{"formula": "As1 Cd1 P1 Si1", "sg": "Cc", "case": "electrons in the conduction band", "xc": "HSE06 + spin-orbit coupling", "(PF/τ)_max (300 K, abs(S) ≥ 100 μV/K) [×10¹⁰ W/(m K² s)]": 2.6, "(PF/τ)_max (600 K, abs(S) ≥ 100 μV/K) [×10¹⁰ W/(m K² s)]": 38}
{"formula": "ordered In0.875Al0.125Sb", "sg": "F-43m", "xc": "r2SCAN+rVV10 and r2SCAN", "second-order elastic constant C11 [GPa]": 68.3, "second-order elastic constant C12 [GPa]": 37.1, "second-order elastic constant C44 [GPa]": 30.9}
{"formula": "ordered Mg0.2Cd0.8Te", "sg": "I-4m2", "xc": "r2SCAN and r2SCAN+rVV10", "highest polar longitudinal optical phonon frequency [1/cm]": 281}
{"formula": "AlSiAsS", "sg": "P3m1", "xc": "r2SCAN and r2SCAN+rVV10", "highest polar longitudinal optical phonon frequency [1/cm]": 515}
{"formula": "LiNO3·3H2O", "sg": "Cmcm", "case": "free holes", "xc": "r2SCAN + spin-orbit coupling", "remark": "The holes are so heavy that they may hop rather than move in bands, which the calculation assumes", "thermopower S with 1e+18 carriers/cm³ at 900 K [μV/K]": 831, "thermopower S with 1e+19 carriers/cm³ at 900 K [μV/K]": 633, "thermopower S with 1e+20 carriers/cm³ at 900 K [μV/K]": 435, "thermopower S with 1e+21 carriers/cm³ at 900 K [μV/K]": 234}
{"formula": "Cs1 O12 P3 Th2", "sg": "C2/c", "case": "electrons in the conduction band", "xc": "r2SCAN + spin-orbit coupling", "remark": "The electrons are so heavy that they may hop rather than move in bands, which the calculation assumes", "thermopower S with 1e+18 carriers/cm³ at room temperature [μV/K]": -786, "thermopower S with 1e+19 carriers/cm³ at room temperature [μV/K]": -588, "thermopower S with 1e+20 carriers/cm³ at room temperature [μV/K]": -389, "thermopower S with 1e+21 carriers/cm³ at room temperature [μV/K]": -189}
{"formula": "Li4 P2 Sr1", "sg": "R-3m", "xc": "DFT (r2SCAN)", "remark": "without LO-TO splitting", "highest-frequency Γ mode without LO–TO splitting [1/cm]": 453}
{"formula": "Sn1 Sr2", "sg": "Pnma", "xc": "DFT (r2SCAN)", "one-dimensional rms displacement of Sr atoms at 0 K [Å]": 0.050, "one-dimensional rms displacement of Sn atoms at 0 K [Å]": 0.044}
{"formula": "S2 Sm1 Tl1", "sg": "R-3m", "case": "at 300 kelvin", "xc": "r2SCAN+rVV10", "size of cubic forces relative to harmonic forces in per cent for classical thermal motion": 21, "four-phonon scattering as a percentage of all scattering of heat-carrying phonons": 20, "Wigner coherence term as a percentage of total κ_L": 4}
{"formula": "Se1 Sr6 Te5", "sg": "C2/m", "xc": "r2SCAN+rVV10", "Se rms displacement from equilibrium along a, ⟨u_a²⟩^(1/2), at 298 K [Å]": 0.107, "r.m.s. amplitude of vibration of selenium parallel to the b axis at 298 K [Å]": 0.106, "r.m.s. amplitude of thermal vibration of Se along the c-axis at T = 298 K [Å]": 0.106}
{"formula": "As2 Ga1 Li1 Na2", "sg": "Cmce", "xc": "DFT (r2SCAN)", "mean on-site force constant Φ_ii of Na [N/m]": 28, "mean on-site force constant Φ_ii of Li [N/m]": 49, "mean on-site force constant Φ_ii of Ga [N/m]": 122, "mean on-site force constant Φ_ii of As [N/m]": 103}
{"formula": "Br3 P1 Sr3", "sg": "I4_132", "xc": "r2SCAN+rVV10", "mean on-site force constant Φ_ii of Sr [N/m]": 78, "mean on-site force constant Φ_ii of P [N/m]": 100, "mean on-site force constant Φ_ii of Br [N/m]": 41}
{"formula": "ordered inverse spinel dizinc titanate", "xc": "DFT (r2SCAN)", "largest thickness-shear coupling k² [%]": 0.0, "maximum e_31,f [C m⁻²]": 0.03, "highest figure of merit for piezoelectric energy harvesting [GPa]": 0}
{"formula": "Cd2OSe", "sg": "I-42d", "xc": "DFT (r2SCAN)", "relative change in cell parameter a (%) for a relative volume change of 1%": 0.34, "linear strain along c (%) per 1% increase in volume": 0.32}
{"formula": "1T-NbS2", "sg": "P-3m1", "experiment": "NbS2 (3-layer polytype, R3m): highest zone-centre phonon = 450 cm⁻¹ (Raman spectroscopy)", "xc": "r2SCAN+rVV10", "remark": "has imaginary modes; without LO-TO splitting", "highest-frequency Γ mode without LO–TO splitting [1/cm]": 400}
{"formula": "copper dibromide (CuBr2)", "sg": "C2/m", "xc": "r2SCAN+rVV10 and HSE06", "highest polar longitudinal optical phonon frequency [1/cm]": 249}